Task: estimate the HSE06@PBE result for KAgO (I4/mmm) (+3% shear strain between [110] and [001]).
Answer: theoretical minimum vertical band gap 2.966 eV

Task: estimate the DFT-PBEsol result for LaCuS$_{2}$ (No. 14) (uniaxial strain ∥ [010]: +2%, transverse dimensions constant).
Answer: average electron effective mass 0.46 m₀

Q: What does MS2 give for Se (No. 51) (ε$_{biax}$ = +1.5% in the (010) plane)?
A: The near-Fermi-level density of states (DOS, window half-width ≈ 0.2 eV) is 0.506 states/eV per atom.

Task: estimate the DFT-PBEsol result for YScN2 (P-4m2).
Answer: average electron effective mass 0.75 m₀

Task: estimate the DFT-PBEsol result for Ti$_{4}$GeSi$_{7}$ (No. 5) (uniaxial [001] strain of +1.5%).
Answer: near-Fermi-level density of states (DOS, window half-width ≈ 0.4 eV) 0.366 states/eV per atom, strain energy per atom 3.641 meV/atom and uniaxial stress (tension positive) 5.605 GPa

Task: estimate the DFT-PBE result for In$_{2}$GaAl$_{3}$N$_{6}$ (No. 8).
Answer: shortest bond length from Ga to its first coordination sphere 1.958 angstrom and longest Ga bond length in the first coordination shell 2.049 angstrom

Task: estimate the DFT-r2SCAN result for rutile WO$_{2}$ (No. 136).
Answer: near-Fermi-level density of states (DOS, window half-width ≈ 0.2 eV) 0.287 states/eV per atom

Q: What does WC give for niccolite (NiAs)?
A: The theoretical bandgap is 0.00 eV.
Experimentally, it has a band gap of 0 eV (niccolite, metallic, no gap).

Q: What does DFT-r2SCAN give for Hf2ZrNbO8 (P-4m2)?
A: The theoretical bandgap is 0.00 eV.

Q: What does DFT (LDA) give for Co2GePd2Si5 (P4mm) (on the lattice of Co2AgPd2Si5)?
A: The near-Fermi-level density of states (DOS, window half-width ≈ 0.2 eV) is 0.594 states/eV per atom.

Q: What does DFT-PBEsol give for SrAl2ZrO6 (R32)?
A: The lattice parameter a is 5.251 angstrom, the lattice parameter c is 12.72 angstrom, the ρ is 5.393 g/cm3 and the ⟨d$_{NN}$⟩ is 1.952 angstrom.

Q: What does MACE-MPA-0 (machine-learned potential) give for SnC$_{2}$SiO$_{8}$ (No. 71) (remark: doubtful: it relaxed to a cell whose proportions differ from the given one's by over 8%)?
A: The lowest zone-center optical phonon frequency (negative if imaginary) is -296.1 cm-1.

Task: estimate the DFT-PBEsol result for Ta$_{2}$O$_{5}$ (No. 59) (remark: doubtful: it includes the strain energy of another functional's geometry).
Answer: heat of formation -2.89 eV per atom
As measured, Ta2O5 (phase not stated) has a formation enthalpy of -2090 kJ/mol (298 K).

Task: estimate the DFT-PBEsol result for CdHgSSe (No. 160) (ε$_{biax}$ = -3% in the (0001) plane).
Answer: strain component in the direction normal to (0001) 2.809 %

Task: estimate the DFT (LDA) result for Cs$_{2}$AuInCl$_{6}$ (No. 31) (under an applied pressure of 4 GPa).
Answer: theoretical bandgap 0.91 eV

Q: What does SevenNet-l3i5 (machine-learned potential) give for SnSi5C4Ge2 (Cm) (+1.5% biaxial strain in the (010) plane)?
A: The volume per atom is 14.9 Å³ per atom.

Q: What does DFT (LDA) give for Be$_{4}$Se$_{3}$S (No. 215) (ε$_{biax}$ = -3% in the (111) plane) (remark: doubtful)?
A: The lowest zone-center optical phonon frequency (negative if imaginary) is 137.0 cm-1.

Task: estimate the PBE+D3(BJ) result for InGa$_{3}$Se$_{4}$ (No. 156).
Answer: volume per atom 25.6 Å³ per atom

Task: estimate the DFT-r2SCAN result for B27 TiSi.
Answer: Debye temperature from elastic constants 671.1 K

Q: What does DFT-r2SCAN give for Pb$_{2}$Cd$_{2}$SnTe$_{5}$ (No. 160) (ε$_{biax}$ = -1.5% in the (0001) plane)?
A: The strain energy per atom is 3.394 meV/atom and the average in-plane normal stress (+ tensile, − compressive) is -1.103 GPa.

Q: What does WC give for W$_{3}$GeSi$_{5}$ (No. 42)?
A: The volume per atom is 13.8 Å³ per atom.

Q: What does SevenNet-0 (machine-learned potential) give for Ca$_{2}$SO (No. 123) (remark: without LO-TO splitting)?
A: The highest phonon wavenumber at q = 0 (without LO–TO splitting) is 325 cm-1.

Q: What does revTPSS give for Na2Ti3Cl8 (R3m) (remark: doubtful: it includes the strain energy of another functional's geometry)?
A: The heat of formation is -1.62 eV per atom.

Q: What does GW (G₀W₀@LDA) give for zinc-blende GaAs (same cell size and shape as AlAs)?
A: The theoretical minimum vertical band gap is 0.906 eV.
Measurements on unstrained GaAs (zincblende, F-43m) find a band gap of 1.42 eV (300 K, spectroscopic ellipsometry).

Task: estimate the DFT-PBE result for NbBi (I41md) (-1.6% biaxial strain in the (001) plane).
Answer: strain component in the direction normal to (001) 2.469 %

Q: What does DFT-PBEsol give for BaSrFe$_{4}$Se$_{6}$ (No. 38) (FM state)?
A: The volume per atom is 22.2 Å³ per atom.

Q: What does DFT-PBEsol give for wurtzite AlAs (No. 186) (ε$_{biax}$ = +3% in the (0001) plane) (remark: doubtful)?
A: The average ε$_{∞}$ is 9.840 and the polarization-averaged long-wavelength refractive index is 3.137.
Measurements on unstrained AlAs (phase not stated) find an electronic permittivity of 8.16 (printed as refractive index squared). Measurements on unstrained AlAs (zincblende, F-43m) find a refractive index of 3.3 (wavelength between 540 and 590 nm).

Q: What does DFT-PBE give for delta′-NbN (P63/mmc) (+2.4% uniaxial strain along [0001], other dimensions held)?
A: The lowest zone-center optical phonon frequency (negative if imaginary) is 160.3 cm-1.

Task: estimate the PET-OMat-S (machine-learned potential) result for CoAs (Pnma).
Answer: volume per atom 13.4 Å³ per atom
Measurements on it find a volume of 13.52 Å³/atom (diffraction).

Q: What does revPBE give for Ti3Cr3C2N4 (P3m1) (remark: doubtful)?
A: The magnetization M is 0.47 Bohr magnetons per atom.

Task: estimate the DFT-PBE result for Mg$_{3}$Cd$_{5}$Te$_{8}$ (No. 38) (Amm2 configuration, 54% heteroatomic pairs).
Answer: lattice parameter a 4.658 angstrom, b 9.312 angstrom, lattice parameter c 26.23 angstrom, ρ 4.833 g/cm3 and ⟨d$_{NN}$⟩ 2.836 angstrom

Q: What does DFT-PBE give for IrPtGeSi (No. 6) (ε$_{biax}$ = -1.5% in the (001) plane)?
A: The volume per atom is 15.4 Å³ per atom.